Al4NPAs2 (P-42m, No. 111) (-1% (001) biaxial strain) was studied in PBEsol, where its D(E) averaged from about 0.2 eV below to about 0.2 eV above EF equals 0.045 states/eV per atom, its elastic strain energy equals 1.654 meV/atom and its average in-plane stress (tensile positive) equals -1.426 GPa. orthorhombic stannous selenide (Pnma, No. 62) (shear strain of +2.25% between the [010] and [100] directions) was studied in r²SCAN+rVV10, where its mean nearest-neighbour (NN) spacing equals 2.753 angstrom, its shortest Se nearest-neighbour distance equals 2.753 angstrom and its distance from Se to its farthest first-shell neighbor equals 2.772 angstrom. SrMgPdZn (R3m, No. 160) was studied in PBEsol, where its Debye temperature from elastic constants equals 226.5 K. MgHg3ZnTe5 (R3m) (-1.2% uniaxial strain along [11-20]) was studied in MACE-MPA-0 (machine-learned potential), where its elastic strain energy equals 0.637 meV/atom and its applied uniaxial stress (σ > 0 for tension) equals -0.485 GPa. As measured, In2Ge2O7 (C2/m) has a volume of 12.54 Å³/atom (diffraction). thortveitite-type indium digermanate (C2/m, No. 12) was studied in r2SCAN, where its volume equals 13 Å³/atom. Within PBEsol, LuSc3Hf2C4 (C2) is found to have a bulk modulus K of 136 GPa. ZrVBr6 (P-31m) (at 1.5 GPa) was studied in HISS, where its highest spin magnetic moment among all atomic sites equals 2.604 μB. V3Au5 (Amm2, No. 38) was studied in PBEsol+DMFT, where its largest persistent d-electron local moment in the paramagnet equals 2.654 μB and its highest instantaneous on-site magnetic moment of the d electrons equals 3.033 μB.